Calculated properties

Compound & Symmetry & System & Functional & Computed bandgap energy [eV] & expt. \\
\hline
Ti$_{3}$Zn$_{2}$Al & Cmmm & - & DFT-LDA & 0.00 & - \\
RuNiGaSi & Pmmm & on the lattice of RuNiGaAl & HSE & 0.00 & - \\
Rb$_{2}$LiAlF$_{6}$ & P$\bar{3}$m1 & -1% biaxial strain in the (11-20) plane & DD-PBE0+SOC & 13.18 & - \\
CsSnH & Ama2 & +1.5% shear strain between [010] and [100] & HSE & 1.08 & - \\
MoSTe & Cm & -1.5% uniaxial strain along [010] & HSE06+D3(BJ) & 1.08 & - \\
Ca2MgSe3 & Cc & - & DFT-LDA & 2.71 & - \\
PbZnSn2Se4 & C2/m & on the lattice of PbCdSn2Se4 & r²SCAN & 0.36 & - \\
HfPt$_{2}$B$_{2}$ & I4/mmm & - & HSE & 0.00 & - \\
Ba$_{2}$PtH$_{4}$ & I4/mmm & on the lattice of Sr2PtH4 & B3PW91 & 2.93 & - \\
TiTe$_{2}$ (titanium ditelluride) & Pbcn & - & HSE & 0.00 & TiTe2 (P-3m1): band gap 0 eV (metallic, no gap) \\
MgInAlTe$_{4}$ & I$\bar{4}$ & +2% uniaxial strain along [100], other dimensions held & HSE & 2.29 & - \\
CrN (chromium mononitride) & P$\bar{6}$m2 & - & r²SCAN+SOC & 0.00 & - \\
NbCo2Cu & Immm & - & r²SCAN & 0.00 & - \\
Ga$_{3}$AlNAs$_{3}$ & Pmm2 & - & HSE & 0.00 & - \\
Ag4Zn2Si2Se7S & P1 & - & GGA-PBEsol & 0.97 & - \\
TiRuCu$_{4}$ & F$\bar{4}$3m & - & HSE12 & 0.00 & - \\